Simulation summary

We ran DFT-PBEsol on ordered Cd0.25Zn0.75Te [R3m] (uniaxial [11-20] strain of +4.5%) (remark: doubtful) and found that its low-frequency dielectric constant is 12.2. When In2AlN3 [P3m1] is calculated with M06-HF, the calculated E_gap is 7.54 eV. When NbIr [P2/m] is calculated with DFT (r2SCAN), the frequency of the lowest Γ-point optical mode (negative values denote imaginary frequencies) is 77.82 cm^-1. When rock-salt ZrN [Fm-3m] (+3% biaxial strain in the (111) plane, other dimensions held) is calculated with HSEsol, the calculated E_gap is 0.00 eV. Experiment gives unstrained ZrN (NaCl type, Fm-3m) a band gap of 0 eV (a metal, no gap). When ZrAgGa2 [P4/mmm] is calculated with hybrid DFT (HSE06), the mean atomic volume is 17.6 Å3/atom. We ran DFT-PBEsol on KPF6 [Fm-3m] and found that its mean atomic volume is 19.1 Å3/atom. As measured, KPF6 (Pa-3) has a volume of 14.32 Å³/atom (diffraction). When YAt3 [Cmcm] is calculated with HSE06+D3(BJ), the calculated min. direct gap is 2.076 eV, the hole effective mass mh* harmonically averaged over directions is 0.516 mₑ, the Hill shear modulus is 14.33 GPa, the polycrystalline Young's modulus (Hill) is 36.10 GPa and the Voigt-Reuss-Hill Poisson ratio ν_VRH is 0.259. We ran DFT (r2SCAN) on BaCaZn [I4mm] and found that its mean atomic volume is 36.2 Å3/atom. When YInNb2O8 [P2] is calculated with EV93, the effective mass of electrons is 2.12 mₑ. When IrNiGe4 [P4/mmm] is calculated with DFT-PBEsol, the mean density of states in a window of roughly ±0.2 eV centred on EF is 0.303 states/eV per atom, the Hill shear modulus is 33.03 GPa, the polycrystalline Young's modulus (Hill) is 91.86 GPa, the C11 is 180.9 GPa, the C12 is 113.2 GPa and the C13 is 122.0 GPa. When Cd8S6SeTe [R3m] (+2% uniaxial strain along [0001]) is calculated with hybrid DFT (HSE06), the calculated min. direct gap is 0.435 eV, the E_strain is 2.340 meV/atom and the uniaxial tensile stress (negative in compression) is 1.415 GPa. When InCl2Br [C2/m] (+1.5% shear strain between [010] and [001]) is calculated with rVV10, the frequency of the lowest Γ-point optical mode (negative values denote imaginary frequencies) is 52.61 cm^-1. We ran MS1 on zinc-blende BeTe (shear strain of +2.25% between the [110] and [001] directions) and found that its E_strain is 1.912 meV/atom and its tangential stress is 1.210 GPa. When Ba2Al4Si3Sn [P-4m2] is calculated with DFT-PBEsol (remark: without LO-TO splitting), the top zone-centre optical mode is 349 cm^-1. When Cu2ThBr6 [P-31m] is calculated with rVV10, the mean atomic volume is 28.1 Å3/atom. When MgSn5Te6 [C2/m] is calculated with DFT (r2SCAN) (remark: without LO-TO splitting), the top zone-centre optical mode is 162 cm^-1. When Mg2NbIn [P4/mmm] is calculated with DFT (r2SCAN), the phonon resistivity ρph perpendicular to c at T = 300 K is 12.25 μΩ-cm, the ρph(300 K) along c is 13.89 μΩ-cm, the λe-ph is 0.126 and the 300 K electron mean free path is 18.17 nm. When Mg4RhAu [P4/mmm] is calculated with SevenNet-l3i5 (machine-learned potential) (remark: doubtful: it relaxed to a cell whose proportions differ from the given one's by over 8%), the bulk modulus K is 73 GPa. We ran DFT-PBEsol on Zn2BiSbO6 [R-3] and found that its frequency of the lowest Γ-point optical mode (negative values denote imaginary frequencies) is 31.86 cm^-1, its ε∞ (isotropic average) is 5.224, its long-wavelength refractive index n∞ averaged over polarisation directions is 2.286 and its extraordinary minus ordinary refractive index is 0.107. When ordered Mo2.5W0.5Co [P-4m2] is calculated with SevenNet-0 (machine-learned potential), the transverse sound velocity vt of the polycrystalline aggregate is 2.554 km s⁻¹ and the elastic-constant Debye temperature TD is 349.8 K. When MgSc2B6 [P6/mmm] is calculated with PET-MAD-S 1.6 (machine-learned potential), the C44 is 124.0 GPa, the Voigt-Reuss-Hill Poisson ratio ν_VRH is 0.135, the polycrystalline longitudinal elastic wave velocity vl is 10.15 km s⁻¹, the transverse sound velocity vt of the polycrystalline aggregate is 6.593 km s⁻¹ and the elastic-constant Debye temperature TD is 1004 K. When Al4PAsSb2 [I-4] is calculated with hybrid DFT (HSE06), the calculated min. direct gap is 1.832 eV. We ran DFT-PBEsol on SrInGe [C2/m] (remark: without LO-TO splitting) and found that its top zone-centre optical mode is 167 cm^-1. When Sr2AgAs [Fm-3m] is calculated with hybrid DFT (HSE06) (remark: doubtful: it includes the strain energy of another functional's geometry), the E_form is -0.76 eV/atom.